Ti2O3 (Immm), gap: own, wavelength: 380, thickness: 30 / r2SCAN+U with independent particles and r2SCAN+U's gap, where absorption reaches 1 per μm (remark: 0.52 eV above the gap) / photon energy at which absorption reaches 1 per μm: 1.24 eV
AlSbO4 (Cmmm) / r2SCAN, Reuss's bound at 300 K / Reuss bulk modulus at 300 K by r2SCAN: 210.7 GPa
Ta3N4 (I4/mmm) / r2SCAN+rVV10 / bulk modulus: 327 GPa
LaCu9Zn4 (I4/mcm) / r2SCAN / shear modulus: 35 GPa / Young's modulus: 94 GPa
CsAlSi7Te12 (P1) / PBEsol / density: 3.40 g/cm³ / energy above competing phases: 42 meV/atom
La12Cu6O25 (C2) / r2SCAN+U / shear modulus: 68 GPa / Young's modulus: 175 GPa
LaBiO4 (C2/c) / r2SCAN / lattice thermal conductivity along a at 300 K by the Boltzmann equation in r2SCAN: 5.42 W/(m K) / lattice thermal conductivity along b at 300 K by the Boltzmann equation in r2SCAN: 3.72 W/(m K) / lattice thermal conductivity along c at 300 K by the Boltzmann equation in r2SCAN: 4.80 W/(m K) / free path beyond which half of the heat is carried at 300 K by the Boltzmann equation in r2SCAN: 28.8 nm / mean lattice thermal conductivity with one isotope of each element at 300 K by the Boltzmann equation in r2SCAN: 4.38 W/(m K) / share of the heat-carrying phonons' scattering that is by four-phonon collisions at 300 K by the Boltzmann equation in r2SCAN: 5.0 %
GeTe (R-3m) / r2SCAN+rVV10 / calculated band gap: 0.0 eV [experiment: GeTe (R3m): optical gap 0.8 eV (crystalline, approximate absorption edge, probably Burstein-shifted above the true gap)]
MoSiSe4 (P-3m1) / vdW-DF-cx / volume: 21 Å³ per atom
Tl3CuIn4Se8 (P21) / r2SCAN+rVV10 / calculated band gap: 1.7 eV
Na2Ga11O17 (R-3m) / r2SCAN, from the optical spectrum / plasma energy of the free electrons: 2.35 eV
ScTiN2 (R-3m) / r2SCAN / root-mean-square Fermi velocity: 6.23 10⁵ m/s / plasma frequency along a: 5.74 eV / plasma frequency along b: 5.74 eV / plasma frequency along c: 5.59 eV
AlWO4(31-1) surface (C2/m) / r2SCAN+U+rVV10 / surface energy: 1.8 J/m²
Li5Ga2Al2(01-12) surface (P-3m1) / PBEsol / work function: 3.6 eV
FeVO4 (C2/m), double counting: following, bands: pbesol, kelvin: 600, wavelength: 633 / PBEsol+DMFT at 600 K with no U on the anions, paramagnetic, at long wavelengths / long-wave refractive index by DMFT: 2.51
Ba2Hg(BO3)2 (Aea2) / r2SCAN0 / electronic permittivity: 2.73 / lowest optical vibration at Γ: 43 cm⁻¹ / highest vibration at Γ, with the longitudinal shift: 1440 cm⁻¹
ordered Mg0.5Cd0.5 (P4/mmm) / PBEsol / volume: 21 Å³ per atom [experiment: Mg0.5Cd0.5 (Pmma): volume 21.31 Å³/atom (diffraction)]
ordered Cd0.875Zn0.125Te(210) surface (F-43m) / r2SCAN+rVV10 / surface energy: 0.6 J/m²
TlHoS2 (R-3m) / r2SCAN+rVV10 / formation energy: -1.7 eV per atom
LuInO3 (R-3) / r2SCAN / shear modulus: 69 GPa / Young's modulus: 182 GPa
Ag3Sn (Fm-3m) / r2SCAN / net magnetic moment: 0.0 μB per atom
Ga8Ge2As8H9Cl8F (P3m1) / r2SCAN with independent particles and HSE06's gap / spread of the onset of absorption between polarisations: 2.64 eV / electronic permittivity by independent particles: 5.47 / limiting solar efficiency of a film 500 nm thick: 19.1 % / absorption coefficient at 589 nm: 1.47 per μm
CaMn4O5 (R-3m) / r2SCAN+U / largest atomic moment: 4.28 μB / magnetisation: 0.00 T / lead of parallel spins over the best other order: -54 meV per magnetic atom
AcPb3 (Pm-3m), spin-orbit: if heavy / Eliashberg theory (on r2SCAN's linear response, with PBEsol's spin-orbit correction) / superconducting temperature by isotropic Eliashberg theory: 7.0 K / superconducting temperature by anisotropic Eliashberg theory in r2SCAN, with any correction for spin-orbit coupling: 7.1 K / electron-phonon coupling λ: 1.49 / logarithmic mean energy of the phonons that couple in r2SCAN, with any correction for spin-orbit coupling: 5.5 meV / Sommerfeld coefficient γ in r2SCAN, with any correction for spin-orbit coupling: 21.82 mJ/(mol K²) / London penetration depth without defects in r2SCAN, with any correction for spin-orbit coupling: 64 nm